* L10-ordered GaMn, neutral Mn vacancy, simulation box of 32 atoms: GGA-PBEsol density of states within about 0.4 eV of the Fermi level 0.547 states/eV per atom, spin polarisation near the Fermi level -26.36 %, net spin moment of the cell 36.51 μB, largest spin moment on one atom 2.550 μB
* IMoP (P6$_{3}$mc, #186), two-dimensional structure, layer count 1: LDA (VWN) density of states within about 0.2 eV of the Fermi level 1.106 states/eV per atom
* MgAl2N2 (R-3m), (11-20) surface, 4.5 Å film: GGA-PBE ionization potential 3.82 eV
* LaNaOSe (11-20) (R3m, #160), t$_{film}$ = 8.0 Å: GGA-PBE calculated band gap 2.35 eV
* hexagonal SZn (10-10), t$_{film}$ = 9.7 Å: HSE ionization potential 6.54 eV [observed: SZn (phase not stated): ionisation energy 7.5 eV (photothreshold)]
* ZrNiGe2 (Pmn21): DFT-LDA density of states within about 0.2 eV of the Fermi level 0.410 states/eV per atom
* rhombohedral MoS$_{2}$, two-dimensional structure, N = 3 layers: optB88-vdW calculated band gap 0.98 eV
* Ti2HfCN2 (I4/mmm), neutral Hf-on-Ti antisite, 30-atom cell: GGA-PBE mean outward shift of the defect site's first shell of neighbours 0.028 Å, largest shift of a host atom 0.067 Å
* Se$_{8}$Ta$_{2}$TiV (C2/m, #12): GGA-PBEsol net moment 0.17 μB per atom
* BaMgC2O6 (R-3m), (11-20) surface, 7.6 Å film: PBE+D3(BJ) calculated band gap 3.79 eV
* Al$_{2}$As$_{6}$B$_{3}$Ga (Cm, #8): HSE06@PBE calculated band gap 0.99 eV
* δ-TiH2 (Fm-3m), Sn substituting for Ti, 1 in 16: GGA-PBEsol density of states within about 0.4 eV of the Fermi level 0.464 states/eV per atom
* wurtzite GeSi (P6$_{3}$mc, #186), Ga on the Si site, with 12.5% gallium: GGA-PBEsol lattice constant a 3.916 Å, lattice constant c 6.497 Å, mean distance from the doped site to its 4 nearest neighbours 2.432 Å, change in volume per atom 0.853 %
* As$_{4}$Ga$_{5}$P (11-20) (R3m, #160), t$_{film}$ = 6.0 Å: DFT-LDA (remark: doubtful: it includes the strain energy of another functional's geometry) surface energy 0.87 J/m²
* L10 AuCu (P4/mmm, #123): GGA-PBE (remark: doubtful: it includes the strain energy of another functional's geometry) energy of formation -0.04 eV per atom [observed: formation enthalpy -18 kJ/mol (at 320 K, by liquid tin solution calorimetry)]
* Al$_{5}$As$_{4}$P (100) (I-4, #82), t$_{film}$ = 4.5 Å: HSE06@PBE ionization potential 5.98 eV